Computed values

compound  space group  system  observed  theory  calculated smallest direct gap [eV]
rock-salt CaO  -  -  smallest direct gap 6.88 eV (NaCl type, single crystal, 2 K, direct gap at X point)  GW (G0W0@PBE)  6.389
Mg3Sb2  P-3m1  at 1 GPa  -  revTPSS  1.320
BGaP2  P-4m2  -  -  DFT (PBE)  0.713
K2MoO4  Fd-3m  -  -  HSE06@PBE  6.483
ScInN2  R-3m  -  -  DFT (PBEsol)  1.446
RbH  Fm-3m  on the lattice of CsH  unstrained RbH (Fm-3m): optical gap 4.91 eV (at an unstated temperature, by optical transmission)  GW (G0W0@PBE)  5.275
ordered Mg0.5Zn0.5O  R3m  +1.5% biaxial strain in the (0001) plane  Mg0.5Zn0.5O (alloy, P63mc): band gap 4.5 eV (film)  DFT-LDA  1.847
AlBP2  P3m1  -  -  HSEsol  2.067
CaZn2P2  P-3m1  -  -  r2SCANh  2.079
α-quartz SiO2  P3_121  -1.5% biaxial strain in the (0001) plane  unstrained SiO2 (P42/mnm): optical gap 8.75 eV (single crystal, 290 K, optical absorption threshold)  HSE06@PBE  8.033
β-SiC  -  +2% uniaxial strain along [110], other dimensions held  unstrained SiC (3C, F-43m): smallest direct gap 6.0 eV (298 K)  PBE0  6.277
antifluorite Na2Se  -  +3% uniaxial strain along [001]  -  DFT-LDA  1.976
NaCl-type BaS  -  +1% biaxial strain in the (001) plane, other dimensions held  unstrained BaS (NaCl structure, Fm-3m): smallest direct gap 3.94 eV (2 K, at X)  GW (G0W0@PBE)  3.726
SiGe  P-6m2  +1.2% biaxial strain in the (0001) plane  -  PBE0  1.630
NaCl-type SrS  -  -1.2% uniaxial strain along [111]  unstrained SrS (NaCl type, Fm-3m): smallest direct gap 4.83 eV (single crystal, 2 K, direct gap at X point)  B3LYP  4.743
Na2O  Fm-3m  at 2.5 GPa  -  rev-vdW-DF2  2.133
Al2BP3  I-4m2  -0.5% uniaxial strain along [100]  -  HSE06 hybrid DFT  1.758
K2PdBr4  P4/mmm  +2% uniaxial strain along [001]  unstrained K2PdBr4 (P4/mmm): optical gap 1.82 eV (single crystal, 8 K, optical absorption)  DFT-LDA  0.962
zinc-blende ZnS  F-43m  -3% biaxial strain in the (001) plane  unstrained ZnS (β, F-43m): band gap 3.66 eV  GW (G0W0@PBE)  3.398
zinc-blende CuBr  -  at 0.5 GPa  CuBr (cubic, F-43m) at ambient pressure: band gap 2.94 eV (293 K)  GFN1-xTB (tight binding)  2.193
cubic HgF2  -  -  -  HSEsol  2.737
zinc-blende BP  F-43m  -0.5% uniaxial strain along [110]  BP (F-43m): smallest direct gap 4.25 eV (film, photo- and electroreflectance)  PBEsol+D3(BJ)  3.331
InAl2BN4  P-42m  -  -  PBE0@PBE  3.939
soda niter (NaNO3)  -  -  -  PBE0@PBE  6.325
MgBe2N2  P-3m1  at 4.5 GPa  -  GW (G0W0@PBEsol)  7.107
rock-salt CaS  Fm-3m  -0.75% biaxial strain in the (001) plane  unstrained CaS (Fm-3m): smallest direct gap 5.3 eV  GW (G0W0@PBE)  4.908
diamond cubic Si  Fd-3m  at 6 GPa  Si (Fd-3m) at ambient pressure: smallest direct gap 3.4 eV (298 K, at Γ)  SCC-DFTB (tight binding)  1.888
BeCdSSe  P3m1  -0.75% biaxial strain in the (0001) plane  -  GW (G0W0@PBE)  1.953
zinc-blende AlP  F-43m  +2.4% biaxial strain in the (001) plane, other dimensions held  unstrained AlP (F-43m): smallest direct gap 3.6 eV (298 K)  HSE06@PBE  3.648
YGaN2  P3m1  -3% biaxial strain in the (0001) plane  -  DFT (PBEsol)  1.616
hexagonal La2O2S  -  +4.5% biaxial strain in the (0001) plane, other dimensions held  -  PW91  3.219
SrGaGeH  P3m1  on the lattice of BaGaGeH  -  HSE06@PBE  0.708